DFT results

We ran r2SCAN+rVV10 on Zr5Se6Te4 (P-3m1) and found that its density of states within about 0.4 eV of the Fermi energy is 0.232 states/eV per atom, its Hill shear modulus is 21.49 GPa, its Young's modulus E in the Hill approximation is 52.39 GPa, its elastic stiffness constant C11 is 96.86 GPa, its elastic stiffness constant C12 is 20.53 GPa and its elastic stiffness constant C13 is 10.00 GPa. We ran r2SCAN+D3(BJ) on C17H22B10 (P-1, triclinic) (external pressure of 4 GPa) and found that its cell length a is 6.346 angstrom, its unit cell dimension b is 11.20 angstrom, its c-axis lattice parameter is 11.65 angstrom, its D_calc is 1.496 g/cm3, its ⟨d_NN⟩ is 1.159 angstrom and its smallest first-neighbour distance of hydrogen is 1.073 angstrom. As measured, C17H22B10 (P-1) has a = 6.971, b = 11.76, c = 12.98 Å (single crystal, 293 K, single-crystal X-ray diffraction, on the paper's own axes).